With DFT (r2SCAN), we obtain for monoclinic Mg₂As₂O₇·2H₂O in P2₁/c a volume of 10 Å³/atom. When Mg2As2O7·2H2O (P21/c) is measured, the volume is 10.29 Å³/atom (296 K, diffraction). Calculations on monoclinic Ca₂Tc₃O₈ in C2/m with DFT (r2SCAN) yield a largest spin moment within a sphere of 1.71 μB. With r2SCAN+U, we obtain for monoclinic LiFeW₂O₈ in C2/c an electrons per atom (filled shells, Fe 3d) of 5.6, a band centre from the valence band top (filled shells, Fe 3d) of -5.64 eV, an electrons per atom (filled shells, W 5d) of 3.0, a band centre from the valence band top (filled shells, W 5d) of -4.07 eV, an electrons per atom (filled shells, O 2p) of 4.9 and a band centre from the valence band top (filled shells, O 2p) of -2.49 eV. Calculations on monoclinic Rb₂(OH)Br in P2₁/m with hybrid DFT (HSE06) yield a calculated least direct gap of 5.07 eV and a calculated band gap with spin-orbit coupling of 5.05 eV. With DFT (r2SCAN), we obtain for B11 TiAu an absorption of a small sphere in water (400 to 700 nm) of 13 μm²/μm³ and an absorption of a small sphere in water (700 to 1350 nm) of 4.1 μm²/μm³. With r2SCAN+rVV10, we obtain for Ag2MgInSe4 in I-4 a unscreened plasma energy of free electrons of 2.06 eV, a lowest plasmon of 14.05 eV, a sunlight absorbed by an opaque piece of 77 %, a daylight through a 10 nm film of 86 %, a width of hyperbolic range of 0.00 eV and a mean interband ε2 from 800 to 2500 nm of 4.7. Calculations on Rb3SeF7 in P4/mbm with DFT (r2SCAN) yield an energy above hull of 14 meV/atom, a cohesive energy of 3.46 eV/atom and a density of 3.89 g/cm³. With hybrid DFT (HSE06), we obtain for monoclinic CsPbVBr₆ in C2 a calculated band gap of 2.2 eV. Calculations on cubic Y₄FeGa₁₂ in Im-3m with DFT (r2SCAN) yield an elastic constant (C11) of 158 GPa, an elastic constant (C12) of 44.8 GPa and an elastic constant (C44) of 52.8 GPa. With DFT (r2SCAN), we obtain for rhombohedral La₃Y₅S₈ in R-3m a colour CIELAB (L*) of 79, a colour CIELAB (a*) of 6, a colour CIELAB (b*) of 26 and a colour CIELAB (C*) of 27. With DFT (r2SCAN), we obtain for tetragonal La₂Ag₄Zn₃In in P-4m2 a colour CIELAB (L*) of 82, a colour CIELAB (a*) of 1, a colour CIELAB (b*) of 9 and a colour CIELAB (C*) of 10. With DFT (r2SCAN), we obtain for orthorhombic LuZrGe₄ in Amm2 a field gradient Vzz (Lu) of -4.35 ×10²¹ V/m², a field gradient's asymmetry (Lu) of 0.75, a quadrupole coupling size (Lu) of 367 MHz, a highest NQR line (Lu) of 73.9 MHz, a field gradient Vzz (Zr) of -1.58 ×10²¹ V/m² and a field gradient's asymmetry (Zr) of 0.76. Calculations on tetragonal V₃MnAl₂ in P4mm with DFT (r2SCAN) yield a mean interband ε2 from 800 to 2500 nm of 20. With r2SCAN+U, we obtain for monoclinic Li₂Al₂CrSbO₈ in Cm a magnetic moment of 0.0 μB/atom. Calculations on monoclinic Ni₂MnTe₃ in P2₁/m with r2SCAN+rVV10 yield an electrons per atom (filled shells, Ni 3d) of 8.9, a band centre from the Fermi level (filled shells, Ni 3d) of -2.01 eV, an electrons per atom (filled shells, Mn 3d) of 5.6, a band centre from the Fermi level (filled shells, Mn 3d) of -3.06 eV, an electrons per atom (filled shells, Te 5s) of 1.9 and a band centre from the Fermi level (filled shells, Te 5s) of -11.67 eV. Calculations on orthorhombic ZrRhPtCu in Pmmm with DFT (r2SCAN) yield a reflectance (450 nm) of 63 %, a reflectance (550 nm) of 62 %, a reflectance (633 nm) of 60 % and a reflectance (650 nm) of 60 %.